First-principles data

At the r2SCAN+D3(BJ) level, C20H17ClN2O4 (P1, no. 1) (P = 4 GPa) shows an atomic volume of 8.2 A^3/atom. Measurements on C20H17ClN2O4 (P1) at ambient pressure find a volume of 10.29 Å³/atom (296 K, diffraction). According to SevenNet-0+D3(BJ) (machine-learned potential), C5H8N4O4 (Cc, no. 9) (P = 2 GPa) has a lowest zone-center optical phonon frequency (negative if imaginary) of 70.33 1/cm. According to SevenNet-l3i5 (machine-learned potential), InGa2 (I4/mmm, no. 139) (remark: doubtful: it relaxed to a cell whose proportions differ from the given one's by over 8%) has an atomic volume of 22.2 A^3/atom. According to LDA, TiPt2S5Se (P3m1, no. 156) (-1% (0001) biaxial strain) has a theoretical electronic band gap of 0.00 eV. At the rVV10 level, O (Cmme, no. 67) shows an atomic volume of 11.9 A^3/atom. According to PBEsol, Ga3Al5PAs7 (R3m, no. 160) has a theoretical electronic band gap of 1.08 eV. According to MACE-MPA-0 (machine-learned potential), Ti6Fe7 (R-3m) has a bulk modulus B_0 of 138 GPa. At the HSE06 level, Mn3Al3SiGe2 (Amm2) shows a ρ of 6.279 g/cm³, a mean nearest-neighbour (NN) spacing of 2.458 angstrom, a lattice parameter a of 12.93 angstrom, a b-axis length of 4.309 angstrom and a c-axis length of 7.960 angstrom. According to PET-OMat-S (machine-learned potential), Fe7Ni (Pmmm) (remark: without LO-TO splitting) has a highest phonon wavenumber at q = 0 (without LO–TO splitting) of 303 1/cm. At the LDA level, MnFeNi2 (Pmmm) (remark: not the ground state) shows a net spin moment of 1.16 Bohr magnetons per atom. According to optB88-vdW, Ir2CoPdSi2 (P3m1, no. 156) (-3% (0001) biaxial strain) has a net spin moment of 0.12 Bohr magnetons per atom. According to MN15-L, HfFe2Al (Fm-3m, no. 225) has a net spin moment of 1.07 Bohr magnetons per atom. According to r2SCAN+rVV10, BaSrPbRuO6 (F-43m, no. 216) (remark: not the ground state) has a heat of formation of -1.99 eV/atom. At the HISS level, Pt3Ni4Cu (I4/mmm, no. 139) (P = 15 GPa) shows a theoretical electronic band gap of 0.00 eV. According to SevenNet-l3i5 (machine-learned potential), TiGa7 (Fm-3m, no. 225) (constrained to the TiAl7 lattice) has a polycrystalline longitudinal elastic wave velocity v_l of 4.032 km/s, a S-wave velocity of the polycrystalline material of 1.328 km/s and a θ_D from elastic constants of 178.0 K. According to HSE06, RhCu7 (Fm-3m, no. 225) (+2% (001) biaxial strain) has an electronic DOS in a window of about ±0.2 eV centered on the Fermi energy of 0.310 states/eV per atom, a strain energy of 2.820 meV per atom and a ⟨σ_∥⟩ (tension positive) of 1.915 GPa.